compound	symmetry	system	method	remark	result	experiment
Cd₃B₂Sn₃C₂	P6̄m2	-	DFT (PBE)	-	formation energy 0.93 eV/atom	-
Cu₈Ni₃Co	Pm3̄m	-	DFT (r2SCAN)	-	D(E) averaged from about 0.4 eV below to about 0.4 eV above EF 0.581 states/eV per atom; spin polarization near EF -7.14 %; max. atomic spin moment ms 1.950 μB	-
AgCoCa₂	P4/mmm	-	MACE-MPA-0 (machine-learned potential)	-	Hill shear modulus 19.99 GPa; Hill-averaged Young's modulus 51.13 GPa; stiffness matrix element C11 62.38 GPa; stiffness matrix element C12 26.09 GPa; stiffness matrix element C13 28.53 GPa; stiffness matrix element C33 56.18 GPa	-
CuAgCl₂	P3m1	-	DFT (LDA)	-	stiffness matrix element C13 60.18 GPa; stiffness matrix element C33 108.7 GPa; stiffness matrix element C44 5.93 GPa	-
Au₃NaS₂	Fd3̄m	-	MACE-MPA-0 (machine-learned potential)	without LO-TO splitting	ω_max(Γ) 318 cm⁻¹	-
ZnCd₂Te₃	Imm2	under biaxial strain of -3% in the (010) plane	DFT (LDA)	-	softest optical mode frequency at q = 0 (negative if unstable) 34.38 cm⁻¹	-
GaScYN₃	Imm2	using the YScAlN₃ cell parameters	DFT (r2SCAN)	-	hole effective mass (harmonic mean over directions) 0.466 mₑ	-
Ni6AuCu2Sn3	P-3m1	+2% biaxial strain in the (0001) plane	DFT (PBEsol)	-	D(E) averaged from about 0.4 eV below to about 0.4 eV above EF 0.557 states/eV per atom; E(ε) − E(0) 10.51 meV per atom; mean in-plane stress σ∥ (positive = tensile) 6.152 GPa	-
Y2Sc2InN5	I4mm	-1% biaxial strain in the (001) plane	DFT (PBE)	-	E(ε) − E(0) 2.526 meV per atom; mean in-plane stress σ∥ (positive = tensile) -2.982 GPa	-
Nb₅TaN₆	Cm	-	DFT (r2SCAN)	doubtful	hole effective mass (harmonic mean over directions) 0.853 mₑ	-
W₃HfN₄	Cmmm	-	DFT (PBEsol)	-	D(E) averaged from about 0.2 eV below to about 0.2 eV above EF 0.475 states/eV per atom	-
SnCuAg₂	P2₁/m	-	PET-OMat-S (machine-learned potential)	-	volume 17.9 Å3/atom	-
VTaC2	R-3m	-	DFT (r2SCAN)	-	D(E) averaged from about 0.2 eV below to about 0.2 eV above EF 0.398 states/eV per atom; Fermi velocity averaged over the Fermi surface 5.005 10⁵ m/s	-
wurtzite GaN	P63mc	+1.6% biaxial strain in the (10-10) plane	DFT (PBE)	-	E(ε) − E(0) 6.454 meV per atom; mean in-plane stress σ∥ (positive = tensile) 5.510 GPa	-
CuSi3	P-6m2	-	DFT (PBEsol)	-	calculated band gap 0.00 eV	-
karrooite (Ti₂MgO₅)	Cmcm	under biaxial strain of +1.5% in the (001) plane	PET-MAD-S 1.6+D3(BJ) (machine-learned potential)	-	volume 11.5 Å3/atom	unstrained Ti2MgO5 (Cmcm): volume = 11.37 Å³/atom (diffraction)